formula	symmetry	method	enthalpy of formation [eV atom⁻¹]	observed
Ba2ZnSi2O7	C2/c	revPBE+D3	-2.73	-
cadmoindite (CdIn₂S₄)	-	r2SCAN+rVV10	-0.82	-
Sr₂SnSe₅	P2₁2₁2	BEEF-vdW	-1.21	-
Na6Si3OS8	P21/c	r²SCAN	-1.38	-
orpiment (As2S3)	P21/c	GGA-PBEsol	-0.14	formation enthalpy -91.6 kJ/mol (orpiment, 298.15 K)
A15 Cr₃Ga	-	GGA-PBEsol	-0.08	formation enthalpy -47.2 kJ/mol (powder, 298 K, direct synthesis calorimetry)
half-Heusler LaPdBi	-	LAK	-0.97	-
α-GaAsO₄	-	PBE0	-1.58	formation enthalpy -240.6 kcal/mol (298 K)